## HfIr2Si2 (space group I4/mmm)
hybrid DFT (HSE06) results
formation energy from the elements: -1.02 eV per atom

## Zr2InAl (space group P4/mmm)
DFT (r2SCAN) results
formation energy from the elements: -0.48 eV per atom

## Hf2TaNb3N6 (space group R32)
DFT (r2SCAN) results
formation energy from the elements: -1.45 eV per atom

## Pt2SnPdSe8 (space group P-1)
DFT (r2SCAN) results
remark: doubtful: it includes the strain energy of another functional's geometry
formation energy from the elements: -0.41 eV per atom

## Ga2GeTe4 (space group C2/m)
DFT-PBEsol results
formation energy from the elements: -0.13 eV per atom

## BaLaAgS3 (space group Cmcm)
BLYP results
remark: doubtful: it includes the strain energy of another functional's geometry
formation energy from the elements: -1.81 eV per atom

## Bi3O4Cl (space group P4/mmm)
DFT-PBEsol results
formation energy from the elements: -1.33 eV per atom

## rhombohedral perovskite LaCoO3
DFT-PBEsol results
formation energy from the elements: -2.32 eV per atom
experiment: formation enthalpy = -1232 kJ/mol (powder, 298.15 K, acid solution calorimetry)

## CsBeP (space group P63/mmc)
DFT (r2SCAN) results
formation energy from the elements: -0.46 eV per atom

## Al2AsSb (space group P3m1)
PET-MAD-S 1.6 (machine-learned potential) results
formation energy from the elements: -0.39 eV per atom

## NbVAg8 (space group Cmmm)
DFT (LDA) results
remark: doubtful: it includes the strain energy of another functional's geometry
formation energy from the elements: 0.16 eV per atom

## VMn3 (space group Pm-3m)
DFT (r2SCAN) results
formation energy from the elements: 0.42 eV per atom